| formula | symmetry | case | method | remark | result | experiment |
|---|---|---|---|---|---|---|
| CsRbSe | P4/nmm | - | HSE | - | ρ 3.792 g/cm3; average nearest-neighbor distance 3.451 angstrom; unit-cell edge length a 5.425 angstrom; lattice constant c 8.849 angstrom; average Rb-site bond length (4 nearest neighbors) 3.418 angstrom | - |
| Mg2Zn2SSe3 | P3m1 | - | GGA-PBEsol | - | lowest optical-branch frequency at the BZ center (negative for an imaginary mode) 36.58 1/cm; average ε_∞ 5.771; directionally averaged long-wavelength refractive index 2.402; Δn (n_e − n_o) -0.014 | - |
| Li₃H₃P₂ | Pm | - | DFT-LDA | - | conduction-band effective mass 0.57 m_0 | - |
| Cs₂NaFeCl₆ double perovskite | Fm3̄m | - | GGA-PBEsol | - | highest spin moment of any atom 3.900 Bohr magnetons | ordered moment = 3.4 μB (for Fe, 1.5 K, neutron powder diffraction) |
| VIrGe | F-43m | - | CAM-B3LYP | without LO-TO splitting | highest phonon wavenumber at q = 0 (without LO–TO splitting) 245 1/cm | - |
| MgYAu2 | Fm-3m | - | vdW-DF-C09 | - | density of electronic states g(E) within roughly 0.2 eV on either side of the Fermi level 0.558 states/eV per atom; Fermi-surface average of v_F 7.040 10⁵ m/s | - |
| Li2ScGaTe4 | I-4 | - | GGA-PBEsol | - | K_0 27 GPa | - |
| Ag2In2SeS3 | C2 | - | SevenNet-l3i5 (machine-learned potential) | - | mean atomic volume 26 Å³ per atom | - |
| CoPt2Al4 | R-3m | -1.2% biaxial strain in the (0001) plane | HSE | - | density of electronic states g(E) within roughly 0.2 eV on either side of the Fermi level 0.121 states/eV per atom; strain energy E_s 4.387 meV atom⁻¹; direction-averaged in-plane stress σ_ip (positive for tension) -4.184 GPa | - |
| wurtzite CdSe | P63mc | +2% biaxial strain in the (10-10) plane, other dimensions held | B1WC | - | theoretical min. direct gap 1.309 eV | unstrained CdSe (α, P63mc): band gap = 1.74 eV (298 K) |
| Au2AgIn2Sn | P-4m2 | -2.25% biaxial strain in the (001) plane, other dimensions held | HSE | - | theoretical energy gap 0.0 eV | - |
| hexagonal Ni₃Sn | - | biaxial ε_∥ = -0.8%, (0001) plane | optB88-vdW | - | density of electronic states g(E) within roughly 0.2 eV on either side of the Fermi level 0.603 states/eV per atom; strain energy E_s 1.595 meV atom⁻¹; direction-averaged in-plane stress σ_ip (positive for tension) -2.424 GPa | - |
| ZrPtPd₂ | P4/mmm | - | GGA-PBEsol | doubtful: the average over energy may be far from the value at the Fermi level itself, and can even change the other way | density of electronic states g(E) within roughly 0.2 eV on either side of the Fermi level 0.248 states/eV per atom; Fermi-surface average of v_F 3.142 10⁵ m/s | - |
| La₂InSbTe₆ | Cm | - | r2SCAN+D3(BJ) | - | heat of formation -1.0 eV atom⁻¹ | - |
| La2Ag3Si | Pmm2 | on the lattice of La2Pt3Si | HSE | - | density of electronic states g(E) within roughly 0.2 eV on either side of the Fermi level 0.488 states/eV per atom | - |
| Sn3Ge3Se2S2Te2 | Cm | - | GGA-PBEsol | - | Voigt–Reuss–Hill shear modulus 23.75 GPa; VRH Young's modulus 59.71 GPa; highest Γ-point phonon frequency of the simulation cell 208.7 1/cm; energy relative to the composition-weighted average of Sn₃Ge₃Se₄Te₂ and Sn₃Ge₃S₄Te₂ in their Cm forms -3.537 meV atom⁻¹; VRH Poisson's ratio 0.257; polycrystalline longitudinal sound velocity 3.516 km s⁻¹ | - |
| Cd₃HgS₃Se | R3m | - | MS-B86bl | - | heat of formation -0.4 eV atom⁻¹ | - |
| MgB₂GeN₄ | I4̄2m | uniaxially strained by +2.4% along [100], zero transverse strain | HSE | - | theoretical energy gap 4.4 eV | - |
| Y₂Co₂Cu | Immm | - | GGA-PBEsol | - | polycrystalline longitudinal sound velocity 4.682 km s⁻¹; polycrystalline transverse sound velocity 2.272 km s⁻¹; Debye temperature (elastic) 295.8 K | - |
| Mo | Im3̄m | uniaxial [110] strain of -0.5% | GGA-PBEsol | - | mean atomic volume 15 Å³ per atom | unstrained Mo (Im-3m): volume = 15.59 Å³/atom (diffraction) |
| Ba₃SrAg₄P₂As₂ | Cm | - | r²SCAN | - | mean atomic volume 26 Å³ per atom | - |
| Sc3Bi2Se | Immm | - | HSE | - | theoretical energy gap 0.0 eV | - |
| CdSnS₃ | R3̄ | - | MACE-MPA-0+D3(BJ) (machine-learned potential) | - | heat of formation -0.6 eV atom⁻¹ | - |
| Mg₂BeS₃ | Cc | +1.5% [010]/[001] shear strain | r2SCAN+D3(BJ) | - | strain energy E_s 0.507 meV atom⁻¹; shearing stress (τ) 0.561 GPa | - |